First-principles data

Crystal  Space group  System  Method  Mean atomic volume [Å³ per atom]  measured
PdTe2  P-3m1, #164  -  PBEsol  23.9  volume 23.90 Å³/atom (113 K, diffraction)
Pb5CdS5Se  P3m1, #156  uniaxial strain ε = +2% along [0001]  r²SCAN  26.2  -
BaMgO2  P4/nmm, #129  external pressure of 8 GPa  rigid-ion Morse (force field)  14.1  -
FrLuTe2  P63/mmc, #194  -  PET-MAD-S 1.6 (machine-learned potential)  38.8  -